DFT results

With PBE, we obtain for UPd2Ge2 [I4/mmm] a maximum magnetic moment on an individual atom of 2.25 μB, a magnetisation μ0M of 0.00 T, a spin polarization ratio at the Fermi energy (absolute value) of 0.0 % and an E(lowest non-FM order) − E(FM) of -24 meV per magnetic atom. Experimentally, it has an ordered moment of 1.97 μB (powder, for U, 4.2 K, neutron diffraction).
With HSE06, we obtain for MnSbO4 [I41md] a calculated smallest valence-to-conduction band separation at the same k-point of 0.94 eV.
Calculations on Rb2WO4 [P2_1/m] with PBE yield a crystallographic density Dx of 3.43 g/cm3, a formation energy ΔEcp relative to the most competing phases of 25 meV per atom and a cohesion energy of 5.39 eV per atom.
Calculations on LuTiTaO6 [Pna2_1] (start: r²SCAN) with G₀W₀@r2SCAN yield a smallest vertical quasi-particle gap at the G₀W₀ level with an r²SCAN reference of 5.72 eV and a difference between the direct and fundamental band gaps (G0W0 from r2SCAN) of 0.02 eV.
With r2SCAN, we obtain for TlZnGaO4 [R3m] a ΔHf of -1.46 eV per atom.
Calculations on CH5PO [C2/m] with r2SCAN+rVV10 yield a mean atomic volume of 9.7 Å3/atom.
Calculations on Mn4Au5Sn4 [P-43m] with r2SCAN yield a crystallographic density Dx of 10.40 g/cm3, a formation energy ΔEcp relative to the most competing phases of 68 meV per atom, a cohesion energy of 3.50 eV per atom and a N(EF) of 0.32 per eV per atom.
With r2SCAN, we obtain for CuReO4 [I-4] a mean atomic volume of 22.5 Å3/atom.
With r2SCAN, we obtain for MnFeAs [P-62m] a modulus of elasticity in shear of 48 GPa and a Young's modulus of 120 GPa.
With r2SCAN, we obtain for GdScCl6 [R-3] a ΔHf of -2.48 eV per atom.
With r2SCAN, we obtain for Hf4Al3 [P6/mmm] a mean atomic volume of 19.1 Å3/atom.
With r2SCAN, we obtain for WCoP [P-62m] a maximum magnetic moment on an individual atom of 0.56 μB and a magnetisation μ0M of 0.22 T.